First-principles data

crystal; space group; case; theory; remark; result; experiment
AlAs; F-43m; under a constant hydrostatic pressure of 4 GPa, in shear on (111) along [11-2], other stresses relaxed, stress and strain counted from the hydrostatic state; HSE06 on r2SCAN geometries; on a coarse k-mesh that may miss the band edges; band-gap energy at the highest point of the r2SCAN stress–strain curve 0.00 eV; -
molybdenum ditelluride (MoTe2); P63/mmc; 2H polytype; r2SCAN+rVV10; on a k-mesh that may miss the band edges; calculated electronic band gap 0.89 eV; MoTe2 (2H, P63/mmc): band gap = 0.88 eV (300 K, infrared measurement at ambient conditions)
gallium nitride (GaN); P63mc; cleavage along a (10-10) plane doped with Sc at Ga sites, wurtzite structure, 1.51 Sc per nm² or 1 per 4 primitive cells of the plane, neutral cell, cut between atomic planes 1.84 Å apart, with Ga and N outermost on both sides; DFT-r2SCAN; on a k-mesh that may miss the band edges; calculated Eg in the large-separation limit of rigid cleavage 0.74 eV; -
Ge; Fd-3m; ordered alloy with C on 1 of 16 Ge sites, neutral Ge15C cell of symmetry F-43m, in tension along [111], other stresses relaxed; HSE06 on r2SCAN geometries; on a coarse k-mesh that may miss the band edges; Eg at the highest stress reached in r2SCAN (highest filled to lowest empty state, 0 if the impurity supplies carriers) 0.00 eV; -
indium arsenide (InAs); F-43m; under a constant hydrostatic pressure of 8 GPa, in shear on (111) along [11-2], other stresses relaxed, stress and strain counted from the hydrostatic state; HSE06 on r2SCAN geometries; on a coarse k-mesh that may miss the band edges; band-gap energy at the highest point of the r2SCAN stress–strain curve 0.23 eV; -
yttrium oxide (Y2O3); Ia-3; bixbyite-type structure, in tension along [100], other stresses relaxed; HSE06 on r2SCAN geometries; "past the first instability in r2SCAN; on a coarse k-mesh that may miss the band edges"; band-gap energy at the highest point of the r2SCAN stress–strain curve 3.80 eV; -
aluminum antimonide (AlSb); F-43m; in tension along [111], other stresses relaxed; HSE06 on r2SCAN geometries; on a coarse k-mesh that may miss the band edges; band-gap energy at the highest point of the r2SCAN stress–strain curve 0.31 eV; -
LiF; Fm-3m; in tension along [100], other stresses relaxed; DFT-r2SCAN; "on a k-mesh that may miss the band edges; past the first instability in r2SCAN"; "calculated band gap at 10% tensile strain 9.66 eV; calculated band gap at 12.5% tensile strain 9.51 eV; calculated band gap at 15% tensile strain 9.36 eV; calculated band gap at 17.5% tensile strain 9.22 eV; calculated band gap at 20% tensile strain 9.07 eV; calculated band gap at 22.5% tensile strain 8.90 eV"; -